First-principles data

r2SCAN meta-GGA gives K3CO3F (R-3c, no. 167) an electronic contribution to the dielectric constant from r2SCAN of 2.20.
r2SCAN meta-GGA predicts that Li2Mg2W2O9 (P-3c1) has an electronic contribution to the dielectric constant from r2SCAN of 3.82.
r2SCAN meta-GGA predicts that Cu2Ba3Ge7S18 (P1, no. 1) has an electronic contribution to the dielectric constant from r2SCAN of 6.30.
r2SCAN meta-GGA gives ZnTl2Br4 (P4_2/nnm, no. 134) an electronic contribution to the dielectric constant from r2SCAN of 4.42.
r2SCAN meta-GGA gives CaSrSi (Pnma, no. 62) an electronic contribution to the dielectric constant from r2SCAN of 12.18.
In experiments on GaCuSe2 (I-42d), the electronic permittivity is 7.3 (chalcopyrite, from refractive index squared). r2SCAN meta-GGA gives chalcopyrite GaCuSe2 an electronic contribution to the dielectric constant from r2SCAN of 9.47.
r2SCAN meta-GGA gives KAg3S2 (Fd-3m) an electronic contribution to the dielectric constant from r2SCAN of 5.63.
r2SCAN meta-GGA gives Be5B2F16 (C2, no. 5) an electronic contribution to the dielectric constant from r2SCAN of 1.72.
r2SCAN meta-GGA predicts that ZnBaS2 (P3_121, no. 152) has an electronic contribution to the dielectric constant from r2SCAN of 4.79.
r2SCAN meta-GGA gives Au3CuS2 (C2/c, no. 15) an electronic contribution to the dielectric constant from r2SCAN of 8.12.
r2SCAN meta-GGA gives Pb3Mg3TeO14P2 (P321, no. 150) an electronic contribution to the dielectric constant from r2SCAN of 3.44.
r2SCAN meta-GGA predicts that NiHgS2 (C2/m, no. 12) has an electronic contribution to the dielectric constant from r2SCAN of 12.00.
r2SCAN meta-GGA gives CaGeF6 (R-3, no. 148) an electronic contribution to the dielectric constant from r2SCAN of 1.97.
r2SCAN meta-GGA gives GaAsO3 (R-3, no. 148) an electronic contribution to the dielectric constant from r2SCAN of 3.69.
r2SCAN meta-GGA gives KH3C2O6 (R-3) an electronic contribution to the dielectric constant from r2SCAN of 2.27.
When SrF2 (Fm-3m) is measured, the electronic permittivity is 2.07 (on a single crystal). r2SCAN meta-GGA predicts that cubic SrF2 has an electronic contribution to the dielectric constant from r2SCAN of 2.17.
r2SCAN meta-GGA predicts that ThOS (P4/nmm, no. 129) has an electronic contribution to the dielectric constant from r2SCAN of 6.71.
r2SCAN meta-GGA gives LiNH3Cl (P2_1, no. 4) an electronic contribution to the dielectric constant from r2SCAN of 2.34.
r2SCAN meta-GGA predicts that Y2(OH)2F4·3H2O (C2/m) has an electronic contribution to the dielectric constant from r2SCAN of 2.43.
r2SCAN meta-GGA predicts that Na2CN2 (C2/m, no. 12) has an electronic contribution to the dielectric constant from r2SCAN of 2.64.
r2SCAN meta-GGA gives Na3As (Fm-3m, no. 225) an electronic contribution to the dielectric constant from r2SCAN of 7.63.
r2SCAN meta-GGA gives CeBaO3 (Pm-3m, no. 221) an electronic contribution to the dielectric constant from r2SCAN of 4.85.
r2SCAN meta-GGA gives Ti2GeO6 (P42/mnm) an electronic contribution to the dielectric constant from r2SCAN of 5.96.
r2SCAN meta-GGA predicts that Sr2RaI6 (P31m, no. 157) has an electronic contribution to the dielectric constant from r2SCAN of 3.79.